Simulation summary

When MgAl2O4 (Fd-3m) is measured, the thermal conductivity is 14.6 W/(m K) (spinel, 298 K). r2SCAN meta-GGA predicts that magnesium aluminum oxide spinel has a minimum optical phonon frequency ω_min at the Γ point (imaginary modes negative) of 270.2 1/cm, a direction-averaged lattice contribution to the thermal conductivity at 300 K of 37.68 W m-1 K-1 and a mean phonon thermal conductivity κph at 300 K, excluding phonon-isotope scattering of 38.17 W m-1 K-1.
In the lab, CoTe2 (Pnnm) shows a formation enthalpy of -19.5 kcal/mol (measured at 603-723 K, corrected to 298 K with estimated heat capacity change, emf cell). PET-OMat-S (machine-learned potential) predicts that cobalt ditelluride (space group Pa3̄, cubic) has a ΔEf of -0.18 eV/atom.
GGA-PBEsol gives Ba2 O1 S3 Ti1 (space group Immm, orthorhombic) (on the lattice of Ba2HfOS3) a minimum optical phonon frequency ω_min at the Γ point (imaginary modes negative) of -477.5 1/cm.
r2SCAN meta-GGA gives Ba2ZnF6 (space group P-3m1) (+1.5% uniaxial strain along [0001]) a lattice parameter along the a axis of 5.760 angstrom, a lattice constant c of 4.565 angstrom, a crystal density of 5.748 g/cc, an avg. NN distance rNN of 2.193 angstrom, a shortest Ba–neighbor distance in the first coordination shell of 2.781 angstrom and a longest center-to-vertex distance in the Ba coordination polyhedron of 2.885 angstrom.
DFT-LDA predicts that Cd2 Mg2 S1 Se3 (space group P3m1, trigonal) has an electron effective mass of 0.12 m₀.
In the lab, BaZnOS (Cmcm) shows a volume of 19.47 Å³/atom (240 K, diffraction). LC-ωPBE gives barium zinc oxysulfide (space group P3m1, trigonal) a mean atomic volume of 21.1 A^3/atom.
PBEsol+DMFT predicts that Ti₂Pt₂InBi intermetallic (space group I4̄2d, tetragonal) has a calculated bandgap of 0.62 eV.
GGA-PBEsol predicts that BeMn4Se2Te3 (space group Cm) (remark: not the ground state) has a mean atomic volume of 26.1 A^3/atom.
SCAN+rVV10 predicts that As1 B1 Ca3 O3 (space group P6₃/mmc, hexagonal) has a ΔEf of -2.68 eV/atom.
SevenNet-l3i5+D3(BJ) (machine-learned potential) predicts that Hg3 Mg1 S1 Se2 Te1 (space group Cm, monoclinic) (-1.2% biaxial strain in the (100) plane) has a minimum optical phonon frequency ω_min at the Γ point (imaginary modes negative) of 11.62 1/cm.
DD-RSH-CAM gives rubidium potassium silver telluride (RbKAg₂Te₂) (space group C2/m, monoclinic) a calculated bandgap of 1.65 eV.
Experimentally, HgSe (F-43m) has a density of 8.24 g/cm³ (zincblende, calculated from unit cell) and a = 6.085 Å (zincblende, 300 K). GGA-PBEsol gives zinc-blende HgSe (space group F-43m) a crystal density of 8.048 g/cc, an avg. NN distance rNN of 2.656 angstrom, a lattice parameter along the a axis of 6.133 angstrom and a mean Se-site bond distance (CN = 4) of 2.656 angstrom.
r2SCAN meta-GGA gives hafnium molybdenum tin sulfide (HfMoSn₂S₈) (space group C2/m, monoclinic) a mean Mo-site bond distance (CN = 6) of 2.431 angstrom.
r2SCAN meta-GGA predicts that Sr3SeTe2 (space group Immm) has a relative permittivity εr (electronic contribution, averaged over directions) of 5.137 and a directionally averaged long-wavelength refractive index of 2.266.
DFT-LDA gives Se1 Te2 (space group P1, triclinic) a minimum optical phonon frequency ω_min at the Γ point (imaginary modes negative) of 52.50 1/cm.
PBEsol+U predicts that Bi2 Br1 O4 Tm1 (space group P4/mmm, tetragonal) has a net magnetic moment μ of 0.25 μB/atom.
In experiments on unstrained MnGaGe (Cu2Sb type, P4/nmm), the saturation moment per atom is 0.553 μB. GAM gives manganese gallium germanide (MnGaGe) (space group P4/nmm, tetragonal) (+1.5% shear strain between [110] and [001]) a net magnetic moment μ of 1.05 μB/atom.
GGA-PBEsol gives H2 Rb2 Te1 (space group C2/c, monoclinic) (+0.8% biaxial strain in the (100) plane) a minimum optical phonon frequency ω_min at the Γ point (imaginary modes negative) of -112.7 1/cm, a relative permittivity εr (electronic contribution, averaged over directions) of 3.648 and a directionally averaged long-wavelength refractive index of 1.910.
rVV10 gives Hf3TiSe8 (space group P1) (remark: doubtful: it includes the strain energy of another functional's geometry) a ΔEf of -1.07 eV/atom.
DFT-LDA gives ordered ZnS₀.₇₅Te₀.₂₅ (space group Pmm2, orthorhombic) a mean atomic volume of 20.3 A^3/atom.
GGA-PBEsol gives Ti3Cd (space group P63/mmc) a ΔEf of 0.03 eV/atom.
GGA-PBEsol gives Ba4 N1 P1 (space group P2/m, monoclinic) a minimum optical phonon frequency ω_min at the Γ point (imaginary modes negative) of 35.79 1/cm.
DFT-LDA predicts that PbCd3Se4 (space group Cm) has a ΔEf of -0.44 eV/atom.
HISS predicts that Ga3AsSb2 (space group P63mc) has a mean atomic volume of 26.3 A^3/atom.